DFT results

Calculations on tetragonal AuTa [P4/mmm, tetragonal] with DFT (PBEsol) yield an elastic Debye temperature of 276.6 K.

Calculations on orthorhombic Sc2Pt3Si2 [Pbam, orthorhombic] with PW91 yield a density of states within about 0.4 eV of the Fermi level of 0.237 states/eV per atom.

With MACE-MPA-0 (machine-learned potential), we obtain for hexagonal HfNb3C2N2 [P-6m2, hexagonal] (remark: without LO-TO splitting) a top optical phonon of 602 cm⁻¹.

With PET-OMat-S (machine-learned potential), we obtain for TaN [Fm-3m] (on the lattice of ZrN) a longitudinal speed of sound in a polycrystal of 4.630 km/s, a transverse speed of sound in a polycrystal of 2.015 km/s and an elastic Debye temperature of 294.9 K.

Calculations on hexagonal Pd4GeSi [P-6m2, hexagonal] with MACE-MPA-0 (machine-learned potential) yield an energy of formation of -0.47 eV per atom.

With DFT (PBE), we obtain for monoclinic Ga2Al2N3As [Cm, monoclinic] a density of states within about 0.2 eV of the Fermi level of 0.064 states/eV per atom.

Calculations on orthorhombic TiTaGe2Si2 [F222, orthorhombic] with DFT (PBEsol) yield a lattice constant a of 4.889 Å, a lattice constant b of 8.431 Å, a lattice constant c of 8.669 Å, a density of 7.997 g/cm³ and a mean distance to the nearest neighbour of 2.572 Å.

Calculations on AgAuF4 [I4/mcm] (+2% biaxial strain in the (001) plane) with vdW-DF-cx yield an energy relative to the unstrained cell of 1.667 meV/atom and a mean in-plane stress, positive in tension of 0.941 GPa.

Calculations on monoclinic MgMo4Al [C2/m, monoclinic] (-1.2% (001) biaxial strain) with PBE+SOC yield a density of states within about 0.2 eV of the Fermi level of 0.789 states/eV per atom.

Calculations on orthorhombic SnGe2O6 [C222, orthorhombic] with DFT (PBE) yield an energy of formation of -1.43 eV per atom.

Calculations on HgCd3S2Se2 [P3m1] (-1% biaxial strain in the (0001) plane) with MACE-MPA-0 (machine-learned potential) yield a volume of 28.1 Å³ per atom.

Calculations on hexagonal scandium mononitride (ScN) [P6_3/mmc, hexagonal] (starting from the NiAs-type structure) with PET-OMAD-S (machine-learned potential) yield a bulk modulus of 192 GPa. As measured, ScN (Fm-3m) has a bulk modulus of 221 GPa (powder, synchrotron XRD in a diamond anvil cell to 53.9 GPa).

With MACE-MPA-0+D3(BJ) (machine-learned potential), we obtain for fluorite-type silicon dioxide an energy relative to the C2/c structure of 1041 meV/atom.

With rSCAN, we obtain for monoclinic InGaAl2N4 [Pm, monoclinic] ([001]–[010] shear strain: +4.5%) a calculated band gap of 2.01 eV.

With PET-OMAD-S (machine-learned potential), we obtain for In5AlN6 [P-4m2] (+0.75% biaxial strain in the (001) plane) an energy relative to the unstrained cell of 0.724 meV/atom and a mean in-plane stress, positive in tension of 1.055 GPa.

With DFT (PBE), we obtain for monoclinic MgZn2O3 [Cm, monoclinic] (under uniaxial strain of +0.8% in the [100] direction) a volume of 12.4 Å³ per atom.

Calculations on hexagonal Hf2Ti2AlN3 [P6_3/mmc, hexagonal] (under biaxial strain of +2% in the (0001) plane, other dimensions fixed) with r2SCAN meta-GGA yield a calculated band gap of 0.00 eV.

With DFT-LDA, we obtain for Sn3Si7 [R3m] (-1.6% biaxial strain in the (0001) plane) (remark: doubtful: the gap is so narrow that the bands may be crossed or inverted) a calculated smallest direct gap of 0.433 eV.

Calculations on tetragonal Ga3AsSb2 [I-4m2, tetragonal] (under biaxial strain of +3% in the (001) plane, other dimensions fixed) with PET-OMat-S+D3(BJ) (machine-learned potential) yield an energy relative to the unstrained cell of 17.42 meV/atom and a mean in-plane stress, positive in tension of 3.231 GPa.

Calculations on hexagonal barium disilicide (BaSi2) [P6/mmm, hexagonal] (at a pressure of 1.5 GPa) with RPBE (remark: without LO-TO splitting) yield a top optical phonon of 391 cm⁻¹. When BaSi2 (orthorhombic, Pnma) is measured, the highest zone-centre phonon is 486 cm⁻¹ (film, Raman microscopy).

Calculations on orthorhombic B2NP [Imm2, orthorhombic] with HSE06 hybrid DFT yield a calculated band gap of 0.43 eV.

Calculations on rhombohedral Mn3SnN [R-3m, rhombohedral] (at a pressure of 12 GPa) with DFT (PBE) yield a volume of 11.2 Å³ per atom.

With PBE+D3(BJ), we obtain for cubic KNaZn2F6 [Fm-3m, cubic] (at a pressure of 6 GPa) a calculated smallest direct gap of 3.619 eV.

With r2SCAN meta-GGA, we obtain for tetragonal TaNb3C2N2 [I4/mmm, tetragonal] (-1% (001) biaxial strain) a density of states within about 0.2 eV of the Fermi level of 0.389 states/eV per atom, an energy relative to the unstrained cell of 5.540 meV/atom and a mean in-plane stress, positive in tension of -8.323 GPa.

With WC, we obtain for In [I-43d] (-1% biaxial strain in the (001) plane) (remark: doubtful: the k-mesh, or the interpolation on it, may be too coarse) a density of states within about 0.2 eV of the Fermi level of 0.514 states/eV per atom.

Calculations on GeSi2O6 [C222] (-1.5% uniaxial strain along [001]) with DFT-LDA yield a longest distance from O to its first shell of neighbours of 1.719 Å and a mean transverse strain of 0.665 %.

With DFT (PBEsol), we obtain for PbVO2Se [P4/mmm] a net moment of 0.21 μB per atom.

Calculations on vacancy-ordered double perovskite cesium hexachlorostannate(IV) with GLLB-SC yield a calculated band gap of 5.04 eV. Experiment gives Cs2SnCl6 (Fm-3m) an optical gap of 4.53 eV (powder, diffuse reflectance).

Calculations on orthorhombic Ti3W3Ir2 [Pmm2, orthorhombic] (+2.4% (001) biaxial strain) with DFT (PBEsol) yield a density of states within about 0.2 eV of the Fermi level of 0.648 states/eV per atom, an energy relative to the unstrained cell of 28.14 meV/atom and a mean in-plane stress, positive in tension of 12.02 GPa.

With DFT (PBEsol), we obtain for tetragonal Sr5Si3 [I4/mcm, tetragonal] a density of 3.491 g/cm³, a mean distance to the nearest neighbour of 3.056 Å, a lattice constant a of 7.969 Å, a lattice constant c of 15.65 Å and a mean distance from the Sr site to its first shell of neighbours of 3.490 Å. In experiments on it, a = 8.089, c = 15.733 Å (298 K, diffraction).

Calculations on monoclinic AuCuIn2O4 [C2/m, monoclinic] (under uniaxial strain of -2.4% in the [100] direction) with DFT (PBEsol) yield an energy relative to the unstrained cell of 4.762 meV/atom and a uniaxial stress, positive in tension of -4.100 GPa.

With DFT (PBEsol), we obtain for rhombohedral KLiTa2O6 [R3, rhombohedral] (at a pressure of 9 GPa) a volume of 11.3 Å³ per atom.